DFT results

Calculations on IrSn₂ (#225) with PET-OMat-S (machine-learned potential) (remark: without LO-TO splitting) yield a highest Γ-point phonon frequency of 139 cm^-1.
With DFT (PBEsol), we obtain for CdGeO₇SiSn (#1) (+1.2% uniaxial strain along [010]) an effective mass of electrons of 0.30 mₑ.
Calculations on monoclinic O₆Sr₂WZn (+1.5% uniaxial strain along [010]) with GLLB-SC (remark: doubtful) yield a harmonic average of the effective mass of holes over crystal directions of 0.950 mₑ.
Calculations on orthorhombic CoP with DFT (PBEsol) yield a density of electronic states g(E) within roughly 0.2 eV on either side of the Fermi level of 0.511 states/eV per atom.
With DFT (PBE), we obtain for CrHfN₃V (#156) (at 4.5 GPa) (remark: doubtful: the cell's symmetry or starting geometry may have kept it from a lower structure) a cell volume per atom of 9.6 Å3/atom.
Experimentally, GaN (P63mc) has a shear modulus of 123 GPa (isotropic average of measured elastic constants), a Young's modulus of 294 GPa, a C11 of 390 GPa (298 K), a C12 of 145 GPa (wurtzite, single crystal, bulk), a C13 of 106 GPa (wurtzite) and a C33 of 398 GPa (wurtzite). With PET-OMat-S+D3(BJ) (machine-learned potential), we obtain for GaN a polycrystalline shear modulus in the Voigt-Reuss-Hill approximation of 115.5 GPa, an E_VRH of 283.8 GPa, a C11 of 340.0 GPa, a C12 of 106.8 GPa, a C13 of 74.11 GPa and a C33 of 377.5 GPa.
Calculations on IrNiCu2Al4 (Pmmm) with DFT (PBE) yield a density of electronic states g(E) within roughly 0.2 eV on either side of the Fermi level of 0.336 states/eV per atom.
With DFT (PBE), we obtain for C₂Hf₄N₃Zr (#44) (+3% biaxial strain in the (001) plane) an a-axis lattice constant of 3.349 Å, a cell length b of 4.725 Å, a unit-cell edge length c of 16.00 Å, a density of 11.43 g/cm^3, an average nearest-neighbor distance of 2.297 Å and a shortest N–neighbor distance in the first coordination shell of 2.273 Å.
With PW91, we obtain for ordered In₀.₅Al₀.₅Sb (#160) (remark: doubtful: the gap is so narrow that the bands may be inverted) an effective mass of electrons of 0.02 mₑ.
Calculations on an isolated sheet of AlSe with r2SCAN meta-GGA yield a CBM depth below vacuum of 3.75 eV.
With BLYP, we obtain for Cu2ScGaO4 (P-3m1) a calculated bandgap energy of 0.73 eV.
Calculations on As₂Pd (#139) with LDA (VWN) yield a calculated bandgap energy of 0.00 eV.